Simulation summary

At the r2SCAN level, tetragonal VAuBeO4 in #82 shows a density of 5.884 g/cm³, a mean distance to the nearest neighbour of 1.744 Å, a lattice constant a of 4.850 Å, a lattice constant c of 7.698 Å and a mean distance from the Au site to its 4 nearest neighbours of 2.346 Å.
At the r2SCAN level, MgZn3Ge2O8 in Cm shows an electron effective mass of 0.26 m_e.
At the HSE06 level, Cd7S4Te3 in Imm2 shows a density of 5.245 g/cm³, a mean distance to the nearest neighbour of 2.616 Å, a lattice constant a of 4.367 Å, a lattice constant b of 30.57 Å, a lattice constant c of 6.157 Å and a mean distance from Te to its 4 nearest neighbours of 2.808 Å.
According to SevenNet-l3i5 (machine-learned potential), trigonal Sc2O2Se in #164 (-3% [0001] uniaxial strain) (remark: without LO-TO splitting) has a highest zone-center phonon of 495 cm-1.
According to GW (G0W0@PBEsol), beta-cristobalite SiO2 in #122 (+4.5% [110]/[001] shear strain) has a calculated band gap of 8.74 eV. Experiment gives unstrained SiO2 (phase not stated) a band gap of 9.0 eV (indirect).
According to LDA, ScTiRuFe in F-43m has a magnetic moment of 0.00 μB/atom.
At the PBEsol level, CdZn3W4O16 in P2 (+1% biaxial strain in the (100) plane) shows an energy relative to the unstrained cell of 1.319 meV/atom and a mean in-plane stress, positive in tension of 1.813 GPa.
According to r2SCAN, tetragonal Sc2Te in #139 ((001) biaxial strain, ε = +3%) has a strain normal to the (001) plane of -2.378 %.
At the PBEsol level, tetragonal Al6Co4NbTa in #139 shows a density of states within about 0.4 eV of the Fermi level of 0.523 states/eV per atom.
At the PET-OMAD-S (machine-learned potential) level, orthorhombic PtW in #51 shows a lowest optical phonon at the zone centre (negative if imaginary) of 79.02 cm⁻¹.
At the HSE06 level, rhombohedral Al2In5Sb7 in #160 shows a calculated band gap of 0.71 eV.
At the PET-OMat-S (machine-learned potential) level, monoclinic Fe5Mn in #10 shows a volume of 11.3 Å³/atom.
At the HSE06 level, Mg2Zn2SSe3 in P3m1 shows a formation energy of -1.14 eV/atom.
At the MS0 level, triclinic Sn2Li3NaO6 in #1 shows an electron effective mass of 0.44 m_e.
According to HSE06, orthorhombic ZrSi2C3 in #44 has a calculated smallest direct gap of 1.127 eV.
According to HSE06, Zn2Sc2Zr in I4/mmm has an elastic constant C33 of 125.0 GPa, an elastic constant C44 of 73.19 GPa, a Poisson's ratio (Hill average) of 0.214, a longitudinal speed of sound in a polycrystal of 5.316 km/s, a transverse speed of sound in a polycrystal of 3.205 km/s and an elastic Debye temperature of 387.5 K.
At the r2SCAN level, NiAu2Cu in Pmmm shows a volume of 14.2 Å³/atom.
At the LDA level, RhPt2Zn in Cmmm shows a volume of 13.8 Å³/atom.
At the LDA level, orthorhombic FeLaO3 in #74 shows a density of states within about 0.2 eV of the Fermi level of 0.493 states/eV per atom, a spin polarisation near the Fermi level of -60.59 % and a largest spin moment on one atom of 2.848 μB. When FeLaO3 (Pnma) is measured, the ordered moment is 4.65 μB (for Fe, 43 K, neutron powder diffraction).
At the PET-MAD-S 1.6 (machine-learned potential) level, FrK2F3 in P-3m1 (+2.4% uniaxial strain along [0001]) (remark: without LO-TO splitting) shows a highest zone-center phonon of 252 cm-1.
According to PET-MAD-S 1.6 (machine-learned potential), CuPt-ordered AlGaAs2 in #160 has a volume of 22.9 Å³/atom.
According to HSE06, monoclinic InSc2BN4 in #6 has a density of 4.590 g/cm³, a mean distance to the nearest neighbour of 1.850 Å, a lattice constant a of 4.840 Å, a lattice constant b of 3.481 Å, a lattice constant c of 5.834 Å and a β of the conventional cell of 91.45 °.
According to HSE06+D3(BJ), trigonal SnHf2S2Se4 in #156 has a volume of 23.1 Å³/atom.
At the PBEsol level, wurtzite MgTe shows a transverse speed of sound in a polycrystal of 1.718 km/s and an elastic Debye temperature of 178.8 K.